First-principles data

Compound, Space group, System, expt., Theory, Remark, Result
Nb3AsP2, Cm, +4.5% biaxial strain in the (001) plane, -, PET-MAD-S 1.6 (machine-learned potential), -, strain-induced change in total energy 54.28 meV/atom; average of the two in-plane principal stresses (tension taken as positive) 11.53 GPa
rock-salt gallium(III) nitride, #225, -, GaN (P63mc): volume 11.52 Å³/atom (diffraction), WC, -, mean atomic volume 9.6 A^3/atom
RhCo, #166, -, -, PBE, -, density of states within about 0.2 eV of the Fermi energy 1.483 states/eV per atom; average vF 3.626 10⁵ m/s; spin polarisation near the Fermi level -20.50 %; largest atomic spin magnetic moment 1.809 μB
Fe3PdN, Pm-3m, -, -, PBEsol, -, density of states within about 0.2 eV of the Fermi energy 0.820 states/eV per atom; spin polarisation near the Fermi level -62.58 %; largest atomic spin magnetic moment 2.343 μB
fluorite-type Al2Cu, -, -, Al2Cu (I4/mcm): volume 14.96 Å³/atom (diffraction), LDA, -, mean atomic volume 15.2 A^3/atom
Mo2S3Se, #156, -, -, PBE+D3(BJ), -, mean atomic volume 17.8 A^3/atom
MgCd2ZnTe4, #8, -0.5% uniaxial strain along [001], -, PBE, -, average electron effective mass 0.09 m₀
Zn3TlPAs2, #187, +0.5% biaxial strain in the (0001) plane, -, WC, -, theoretical band-gap energy 0.00 eV
SrHfO3 (strontium hafnium oxide), #74, +0.5% uniaxial strain along [100], -, PET-MAD-S 1.6 (machine-learned potential), -, strain-induced change in total energy 0.249 meV/atom; uniaxial stress (tension positive) 1.188 GPa
Sn3As4, #215, -, -, PBE, -, mean atomic volume 28.8 A^3/atom
TaReS2Te2, #156, -, -, PBE+D3(BJ), -, crystallographic density Dx 9.076 g/cm3; mean nearest-neighbor separation 2.535 Å; lattice constant a 3.402 Å; cell length c 12.53 Å; ⟨d⟩ from the Ta site to its 6 NNs 2.619 Å
B2 NdCd, -, -, -, LAK, -, density of states within about 0.2 eV of the Fermi energy 2.985 states/eV per atom; average vF 1.448 10⁵ m/s; spin polarisation near the Fermi level 78.50 %; largest atomic spin magnetic moment 3.334 μB
MgFe2O4, Fd-3m, -, volume 10.43 Å³/atom (diffraction), MACE-MPA-0 (machine-learned potential), not the ground state, mean atomic volume 11.4 A^3/atom
CaTl2Si2, #99, +1% biaxial strain in the (110) plane, -, SevenNet-0 (machine-learned potential), -, mean atomic volume 30.9 A^3/atom
C54 TiSi2, Fddd, +2.4% biaxial strain in the (001) plane, "TiSi2 (Fddd): a = 4.8, b = 8.27, c = 8.55 Å (quoted from Rosenkranz and Frommeyer, on the paper's own axes); unstrained TiSi2 (orthorhombic, Fddd): density 3.9 g/cm³", PBE, -, lattice constant a 4.919 Å; b-axis lattice constant 8.463 Å; cell length c 8.505 Å; crystallographic density Dx 3.904 g/cm3; mean nearest-neighbor separation 2.550 Å; shortest Ti–X distance (X in the first shell) 2.562 Å
RuIrCu6Al8, Cmmm, "+1% uniaxial strain along [100], other dimensions held", -, revPBE, -, density of states within about 0.4 eV of the Fermi energy 0.308 states/eV per atom; strain-induced change in total energy 0.821 meV/atom; uniaxial stress (tension positive) 1.747 GPa
LaGaSb2, #20, -, -, PET-OMat-S (machine-learned potential), -, mean atomic volume 28.2 A^3/atom
ZrO2 (zirconium oxide), -, nanosheet, -, optB88-vdW, -, theoretical min. direct gap 4.734 eV
YLuRu6C4, P6/mmm, +2.25% biaxial strain in the (0001) plane, -, r2SCAN, -, perpendicular strain ε⊥ along the (0001) normal -1.295 %
WC-type NbN, P-6m2, -, "a = 2.95, c = 2.772 Å (WC type, N-deficient, NbN0.80-NbN0.90); NbN (NaCl type, Fm-3m): density 8.4 g/cm³", PBE, -, lattice constant a 2.960 Å; cell length c 2.881 Å; crystallographic density Dx 8.119 g/cm3; mean nearest-neighbor separation 2.235 Å; shortest Nb–X distance (X any atom) 2.235 Å
PrP (praseodymium monophosphide), #225, -, volume 25.41 Å³/atom (diffraction), PBE, -, mean atomic volume 25.1 A^3/atom
PtNi, #166, on the lattice of PtCu, -, PBE, -, mean nearest-neighbor separation 2.676 Å; ⟨d⟩ from the Ni site to its 12 NNs 2.706 Å
ZrVWC2, #160, -, -, PBEsol, -, mean atomic volume 12.0 A^3/atom
Lu4Ti3O12, #148, -, -, rev-vdW-DF2, -, directionally averaged hole effective mass (harmonic mean) 0.928 m₀
HfMo3N4, #164, -1.5% biaxial strain in the (0001) plane, -, PBEsol, -, mean atomic volume 10.0 A^3/atom
rhombohedral Al4C3, R-3m, +1.5% biaxial strain in the (0001) plane, -, CHGNet 0.3.0 (machine-learned potential), -, strain-induced change in total energy 5.193 meV/atom; average of the two in-plane principal stresses (tension taken as positive) 4.402 GPa
In2GaP2As, Imm2, -0.75% biaxial strain in the (001) plane, -, PBE+D3, -, theoretical band-gap energy 0.22 eV
anti-Ruddlesden–Popper Ca4Bi2O, -, -, -, PBEsol, -, mean atomic volume 25.8 A^3/atom
Ga3AlN4, R-3m, -, -, r2SCAN, -, elastic constant C33 594.3 GPa; elastic constant C44 148.4 GPa; polycrystalline Poisson's ratio ν (Hill average) 0.219; longitudinal acoustic velocity (polycrystalline average) 8.528 km/s; shear sound speed (polycrystalline) 5.114 km/s; elastic Debye temperature θD 807.0 K
CoNi3Ge2Si2, #99, -, -, PBEsol, -, density of states within about 0.2 eV of the Fermi energy 0.222 states/eV per atom
stannite Cu2HgSnSe4, -, -, volume 24.25 Å³/atom (diffraction), PET-MAD-S 1.6 (machine-learned potential), -, mean atomic volume 24.7 A^3/atom
Cd2AsCl, #156, -, -, PBE+D3(BJ), -, mean atomic volume 29.2 A^3/atom